Formula; Space group; Case; Method; Remark; Result; measured
cubic PbLiSb; F-43m, #216; -; HSE; -; V/N 31.5 Å^3/atom; -
tetragonal Ag2MgSe4; I41/a, #88; -; GGA-PBEsol; -; V/N 21.7 Å^3/atom; -
cubic Zn3MgS4; P-43m, #215; -; MS2; -; V/N 20.3 Å^3/atom; -
tetragonal Zn2CuTa3; P4/mmm, #123; -; r2SCAN+rVV10; -; calculated band gap 0.00 eV; -
rhombohedral FeNaO3; R-3c, #167; -; HSE; not the ground state; average electron effective mass 0.32 m_e; -
triclinic CdMgGe2P3As; P1, #1; -; r²SCAN; -; longest As–X distance (X = first-shell neighbor) 2.646 Å; -
tetragonal CuAgPS4; I-4, #82; -4.5% biaxial (001) strain at constant perpendicular cell length; r²SCAN; -; lowest Γ-point phonon frequency excluding acoustic modes (imaginary reported as negative) 57.06 cm^-1; -
orthorhombic GaYTe3; Cmc21, #36; -; HSE06+D3(BJ); -; V/N 32.0 Å^3/atom; -
tetragonal MoHf2; I4/mmm, #139; -; PET-OMAD-S (machine-learned potential); -; formation energy per atom -0.01 eV per atom; -
orthorhombic AlIn3As2P2; Cmm2, #35; -; WC; -; calculated band gap 0.53 eV; -
rhombohedral Cr2NbC2; R-3m, #166; ε_[1-100] = +0.75%, uniaxial; HISS; doubtful: the cell isn't fully relaxed; V/N 10.1 Å^3/atom; -
L10 FeNi; P4/mmm, #123; ε_[100] = -1.5%, uniaxial; r2SCAN+SOC; -; magnetic moment per atom 1.75 μ_B/atom; unstrained FeNi (alloy, Fm-3m): saturation moment per atom 1.64 μB (magnetic induction)